DFT results

B₃P₄N₃Se₂ (P3) was studied in r²SCAN with independent particles and HSE06's gap, where its electronic permittivity by independent particles equals 4.03, its Abbe number equals 17.2, its spread of the onset of absorption between polarisations equals 0.09 eV, its limiting solar efficiency of a film 500 nm thick equals 1.6 % and its absorption coefficient at 589 nm equals 0.00 per μm.

LiInGeS₄ (Pc) was studied in r²SCAN+rVV10, where its theoretical least direct gap equals 2.91 eV.

Cs₂HF (Fm-3m) was studied in the Bethe-Salpeter equation (on r²SCAN's bands), where its binding energy of the lowest singlet exciton by the Bethe-Salpeter equation equals 0.822 eV, its height of the first bright exciton above the lowest singlet equals 0.000 meV, its total oscillator strength of the first bright exciton equals 9.57 per nm³, its best-polarised oscillator strength of the first bright exciton equals 9.6 per nm³ and its height of the lowest singlet exciton above the lowest triplet equals 652.2 meV.

Li₂BiSe₂Br (P-3m1) was studied in r²SCAN, quasi-harmonic to first order, where its mean linear thermal expansion at 300 K by r2SCAN equals 43.4 10⁻⁶/K, its mean Grüneisen parameter at 300 K by r2SCAN equals 2.56 and its thermal pressure coefficient at 300 K by r2SCAN equals 4.34 MPa/K.

Within hybrid DFT (HSE06), MoO3 (Cc) is found to have a theoretical band gap of 3.83 eV. As measured, MoO3 (Pnma) has a band gap of 2.9 eV (direct).

Within DFT (r2SCAN), Zr5F16 (P4/nnc) is found to have a net moment of 0.00 μB per atom.

Within r²SCAN+rVV10, CsHg₂ScCl₆ (C2/m) is found to have a density of 4.90 g/cm³, an energy above competing phases of 54 meV/atom and a cohesive energy of 3.20 eV/atom.

Within DFT (r2SCAN), MgF (P4/nmm) is found to have a resistivity at 300 K of 12.5 μΩ cm.

Within hybrid DFT (HSE06), CsAgCl₂ (Cmcm) is found to have a theoretical least direct gap of 4.18 eV.

Within r²SCAN+rVV10, Li2BeSe2 (P2/m) is found to have a net moment of 0.00 μB per atom.

SnTaSe₂ (P-6m2) was studied in r²SCAN+rVV10, where its energy of formation equals -0.70 eV per atom.

PbV₂O₆ (P-31m) was studied in DFT (r2SCAN), where its volume equals 12.6 Å³ per atom.

Li₂GeO₃ (Cmc2₁) was studied in r²SCAN+rVV10, where its density equals 3.57 g/cm³, its energy above competing phases equals 25 meV/atom and its cohesive energy equals 4.80 eV/atom. When it is measured, the density is 3.53 g/cm³ (294 K).

Sc₂(CN₂)₃ (P6₃/mcm) was studied in hybrid DFT (HSE06), where its band gap by HSE06 equals 3.85 eV.

Within DFT (PBEsol), fluorite-type CuAl₂ is found to have a logarithmic mean energy of the phonons that couple of 25.7 meV and a product of λ and the phonons' mean square energy of 234 meV².

Within hybrid DFT (HSE06), Be2GeO4 (P21/c) is found to have a theoretical band gap of 6.41 eV.

Within hybrid DFT (HSE06), NaLiB₂C₂N₂H₆ (P-3m1) is found to have a theoretical least direct gap of 6.66 eV, a density of 1.16 g/cm³ and an energy above competing phases of 348 meV/atom.

BiNbS₂ (R3m) was studied in DFT (r2SCAN), where its spin polarisation of the current, negative for the minority spin equals 0.0 %, its lowest plasma frequency of any direction equals 0.77 eV, its highest plasma frequency of any direction equals 6.14 eV, its resistivity times mean free path equals 20.4 10⁻¹⁶ Ω m², its resistivity times mean free path, along the best axis equals 13.9 10⁻¹⁶ Ω m² and its resistivity times mean free path, along the worst axis equals 293.4 10⁻¹⁶ Ω m².

BiScO₃ (R3c) was studied in DFT (r2SCAN), where its volume equals 13.8 Å³ per atom. In the lab, BiScO3 (C2) shows a volume of 13.73 Å³/atom (diffraction).

LiBeP (P4/nmm) was studied in DFT (LDA), where its depth of absorption at 30.4 nm by TDDFT equals 338.5 nm, its depth of absorption at 58.4 nm by TDDFT equals 38.8 nm, its reflectance at 30.4 nm by TDDFT equals 0.14 %, its reflectance at 58.4 nm by TDDFT equals 6.2 % and its depth of absorption at 30.4 nm over that at 58.4 nm equals 8.7.

Sc₄B₃C (R-3m) was studied in DFT (r2SCAN), where its spin polarisation of the current, negative for the minority spin equals 0.0 %, its lowest plasma frequency of any direction equals 0.59 eV, its highest plasma frequency of any direction equals 3.90 eV, its resistivity times mean free path equals 17.1 10⁻¹⁶ Ω m², its resistivity times mean free path, along the best axis equals 11.7 10⁻¹⁶ Ω m² and its resistivity times mean free path, along the worst axis equals 255.7 10⁻¹⁶ Ω m².

Within DFT (r2SCAN), Zr₅Sn₄ (P6₃/mcm) is found to have a volume of 22.3 Å³ per atom.

BaPt2AuGe (P4mm) was studied in r²SCAN with spin-orbit coupling, where its mean spin splitting at the Fermi level in r2SCAN equals 127 meV.

Within r²SCAN+rVV10, MgMoO₄ (C2/c) is found to have an energy of formation of -2.45 eV per atom. In the lab, MgMoO4 (C2/m) shows a formation enthalpy of -341.2 kcal/mol (298 K, EMF).

Within r²SCAN with the coupling to phonons, LiNb2Se4 (P-3m1) is found to have a Sommerfeld coefficient γ in r2SCAN of 15.18 mJ/(mol K²).

Within DFT (r2SCAN), Tl₂PbGeI₆ (R3) is found to have a net moment of 0.00 μB per atom.

RbTlO(CO₃) (Pm) was studied in DFT (r2SCAN), where its electronic permittivity by r2SCAN equals 3.96.

Within DFT (r2SCAN), Th₂PtC₂ (I4/mmm) is found to have a density of 12.38 g/cm³, an energy above competing phases of 50 meV/atom, a cohesive energy of 7.27 eV/atom and a states at Fermi level of 0.28 per eV per atom.

Within r²SCAN+rVV10, Ba₂TcO₄(CN) (Cm) is found to have a volume of 15.9 Å³ per atom.

Within DFT (r2SCAN), BaAlSiH (P3m1) is found to have a highest vibration at Γ, without the longitudinal shift of 1308 cm⁻¹, a frequency of the strongest infrared line of 870 cm⁻¹, a share of the strongest infrared line in the strength of all of 47 %, a strength of the strongest infrared line of 3504 km/mol per formula unit and a strength per volume of all the infrared lines of 88.25 km/mol per Å³.

Within rev-vdW-DF2, half-Heusler LiMgSb (F-43m) is found to have a volume of 24.4 Å³ per atom.

Au4Sn5 (Imm2) was studied in r²SCAN+rVV10, where its net moment equals 0.00 μB per atom.